Simulation summary

formula & symmetry & method & formation energy [eV/atom] & experiment \\
\hline
L12 ErPt3 & - & DFT-PBEsol & -1.07 & formation enthalpy -370 kJ/mol (give or take 0.019, by direct synthesis calorimetry) \\
AlCaN3Si & Cc, #9 & hybrid DFT (HSE06) & -1.40 & - \\
LaPdBi & F-43m & BLYP & -1.02 & - \\
D022 VPt3 & I4/mmm & MS2 & -0.51 & formation enthalpy -110 kJ/mol (direct synthesis calorimetry at 1473 K) \\
RhGa3 & P42/mnm & vdW-DF2 & -0.30 & formation enthalpy -179 kJ/mol, or -0.465 eV per atom (by direct synthesis calorimetry) \\
C2K2MgO6 & R-3m, #166 & r2SCAN0 & -2.08 & - \\
PtPb & P63/mmc & optB86b-vdW & -0.19 & formation enthalpy -69.39 kJ/mol (high-temperature direct synthesis calorimetry) \\
SiP2O7 & Pa-3 & r2SCAN+rVV10 & -2.51 & - \\